{"compound": "Co4InO8(0 0 1) surface", "space_group": "No. 216", "system": "8.1 Å film", "method": "r²SCAN", "DOS within ~0.2 eV of E_F [states/eV per atom]": 0.368, "spin polarization near E_F [%]": -81.16, "maximum site-projected spin moment [μB]": 0.379}
{"compound": "N4NbTa2Zr(11-20) surface", "space_group": "No. 187", "system": "4.5 Å film", "method": "r²SCAN+D3(BJ)", "DOS within ~0.2 eV of E_F [states/eV per atom]": 0.616}
{"compound": "V5Cr", "space_group": "P63/mmc", "system": "(10-10) surface, 8.5 Å film", "method": "HSE06", "DOS within ~0.2 eV of E_F [states/eV per atom]": 0.711}
{"compound": "AgCu6", "space_group": "Immm", "system": "(010) surface, 8.7 Å film", "method": "HSE06", "DOS within ~0.2 eV of E_F [states/eV per atom]": 0.239}
{"compound": "FOPu(1 0 0) surface", "space_group": "No. 129", "system": "9.8 Å film", "method": "rMS-RPBEl", "remark": "doubtful", "DOS within ~0.2 eV of E_F [states/eV per atom]": 1.471, "spin polarization near E_F [%]": 100}
{"compound": "Au5Ba2Ga(1 0 0) surface", "space_group": "No. 107", "system": "9.8 Å film", "method": "optB88-vdW", "DOS within ~0.2 eV of E_F [states/eV per atom]": 0.422}
{"compound": "Al3CuNi2Y3(10-10) surface", "space_group": "No. 189", "system": "12.1 Å film", "method": "vdW-DF3-opt2", "DOS within ~0.2 eV of E_F [states/eV per atom]": 0.777}
{"compound": "Ge3C", "space_group": "Imm2", "method": "BEEF-vdW", "DOS within ~0.2 eV of E_F [states/eV per atom]": 0.216}
{"compound": "Hf2IrPd", "system": "(001) slab, about 9 Å thick (on the ordered crystal's own axes), with Rh for the outermost Ir", "method": "HISS", "DOS within ~0.2 eV of E_F [states/eV per atom]": 0.520}
{"compound": "AlB2-type B2Cr", "method": "PBEsol", "DOS within ~0.2 eV of E_F [states/eV per atom]": 0.861, "average electron speed at the Fermi level [10⁵ m/s]": 2.632, "spin polarization near E_F [%]": 58.00, "maximum site-projected spin moment [μB]": 0.645, "observed": "ordered moment 0.5 μB (for Cr, in a cycloidal order, by neutron scattering, on a very thin sample)"}
{"compound": "InPt2Pu2", "space_group": "No. 127", "method": "TM", "remark": "not the ground state", "DOS within ~0.2 eV of E_F [states/eV per atom]": 2.070, "spin polarization near E_F [%]": 71.95, "maximum site-projected spin moment [μB]": 4.981}
{"compound": "Mo2O6W(0 0 1) surface", "space_group": "No. 136", "system": "4.0 Å film", "method": "r²SCAN", "DOS within ~0.2 eV of E_F [states/eV per atom]": 0.194}